Calculated properties

With PBE+U, we obtain for Eu2FeGa8 [P4/mmm] a lattice parameter along the a axis of 4.369 Å and a unit-cell edge length c of 11.45 Å.

Calculations on La₂GaAlO₆ [No. 148] with DFT-LDA yield a lattice parameter along the a axis of 5.393 Å, a unit-cell edge length c of 13.05 Å, a density of 7.129 g/cm3 and a nearest-neighbor distance averaged over all atoms of 1.999 Å.

With GGA-PBEsol, we obtain for delafossite CuInO₂ (+1.5% biaxial strain in the (11-20) plane) a lattice parameter along the a axis of 3.334 Å, a unit-cell edge length c of 17.52 Å, a density of 6.310 g/cm3, a nearest-neighbor distance averaged over all atoms of 1.925 Å, a shortest center-to-vertex distance in the In coordination polyhedron of 2.187 Å and a maximum first-shell bond length around indium of 2.213 Å. Experimentally, unstrained CuInO2 (delafossite, R-3m) has a = 3.292, c = 17.388 Å.

With r²SCAN, we obtain for Ruddlesden-Popper Sr₂ZrO₄ [No. 139] (+2.4% biaxial strain in the (001) plane) a lattice parameter along the a axis of 4.222 Å, a unit-cell edge length c of 12.60 Å, a density of 4.887 g/cm3, a nearest-neighbor distance averaged over all atoms of 2.178 Å, a shortest center-to-vertex distance in the Zr coordination polyhedron of 2.087 Å and a maximum first-shell bond length around zirconium of 2.111 Å.

Calculations on SnZnO₂ [No. 99] (at 1.5 GPa) with r2SCAN+rVV10 yield a lattice parameter along the a axis of 3.803 Å, a unit-cell edge length c of 4.356 Å, a density of 5.695 g/cm3, a nearest-neighbor distance averaged over all atoms of 2.040 Å, a shortest center-to-vertex distance in the O coordination polyhedron of 1.991 Å and a maximum first-shell bond length around oxygen of 2.189 Å.

Calculations on Mg₃Y₂As₄ [No. 215] with GGA-PBE yield a lattice parameter along the a axis of 6.417 Å, a density of 3.460 g/cm3, a nearest-neighbor distance averaged over all atoms of 2.748 Å, a shortest center-to-vertex distance in the Y coordination polyhedron of 2.724 Å and a maximum first-shell bond length around yttrium of 2.833 Å.

With GGA-PBEsol, we obtain for Fe₂OSe [No. 65] a lattice parameter along the a axis of 5.423 Å, a cell length b of 5.439 Å, a unit-cell edge length c of 3.574 Å, a density of 6.509 g/cm3, a nearest-neighbor distance averaged over all atoms of 2.096 Å and a shortest center-to-vertex distance in the Fe coordination polyhedron of 1.920 Å.

With PBE+D3(BJ), we obtain for Cu₂SbBr [No. 156] a lattice parameter along the a axis of 4.015 Å, a unit-cell edge length c of 20.13 Å, a density of 5.830 g/cm3 and a nearest-neighbor distance averaged over all atoms of 2.464 Å.

Calculations on Cu₁₀Hg₂Sb₄S₁₃ [No. 121] with GGA-PBEsol yield a lattice parameter along the a axis of 10.29 Å, a unit-cell edge length c of 10.65 Å, a density of 5.718 g/cm3, a nearest-neighbor distance averaged over all atoms of 2.298 Å, a shortest center-to-vertex distance in the Cu coordination polyhedron of 2.229 Å and a maximum first-shell bond length around copper of 2.286 Å.

With GGA-PBE, we obtain for hexagonal MnTe a lattice parameter along the a axis of 4.108 Å, a unit-cell edge length c of 6.452 Å, a density of 6.430 g/cm3 and a nearest-neighbor distance averaged over all atoms of 2.868 Å. In the lab, it shows a = 4.164, c = 6.726 Å (diffraction) and a density of 6 g/cm³ (hexagonal, 298 K).

With GGA-PBEsol, we obtain for SrHfO3 [Imma] a lattice parameter along the a axis of 5.756 Å, a cell length b of 8.087 Å, a unit-cell edge length c of 5.777 Å, a density of 7.758 g/cm3, a nearest-neighbor distance averaged over all atoms of 2.153 Å and a shortest center-to-vertex distance in the Sr coordination polyhedron of 2.497 Å. Experimentally, SrHfO3 (orthorhombic perovskite, Pnma) has a density of 7.6 g/cm³.

With rev-vdW-DF2, we obtain for SnGeSSe [No. 6] (+1% biaxial strain in the (001) plane) a lattice parameter along the a axis of 8.925 Å, a cell length b of 3.983 Å, a unit-cell edge length c of 11.05 Å, a density of 5.114 g/cm3, a nearest-neighbor distance averaged over all atoms of 2.583 Å and a shortest center-to-vertex distance in the Se coordination polyhedron of 2.583 Å.

With GGA-PBEsol, we obtain for PtPd5Si3 [Amm2] a lattice parameter along the a axis of 3.519 Å, a cell length b of 11.10 Å, a unit-cell edge length c of 6.449 Å, a density of 10.70 g/cm3 and a nearest-neighbor distance averaged over all atoms of 2.443 Å.

With GGA-PBE, we obtain for Hf₃Ti₂N₅ [No. 166] (-2% uniaxial strain along [0001]) a lattice parameter along the a axis of 3.160 Å, a unit-cell edge length c of 37.44 Å, a density of 10.79 g/cm3, a nearest-neighbor distance averaged over all atoms of 2.201 Å, a shortest center-to-vertex distance in the Ti coordination polyhedron of 2.145 Å and a maximum first-shell bond length around titanium of 2.203 Å.

Calculations on PdCr2RuP4 [P-3m1] (+2.4% biaxial strain in the (0001) plane) with GGA-PBE yield a lattice parameter along the a axis of 3.426 Å, a unit-cell edge length c of 11.09 Å, a density of 6.415 g/cm3, a nearest-neighbor distance averaged over all atoms of 2.379 Å, a shortest center-to-vertex distance in the P coordination polyhedron of 2.326 Å and a maximum first-shell bond length around phosphorus of 2.553 Å.

Calculations on Hf₃TiO₈ [No. 21] with r²SCAN yield a lattice parameter along the a axis of 5.553 Å, a cell length b of 10.29 Å, a unit-cell edge length c of 5.559 Å, a density of 7.440 g/cm3 and a nearest-neighbor distance averaged over all atoms of 2.004 Å.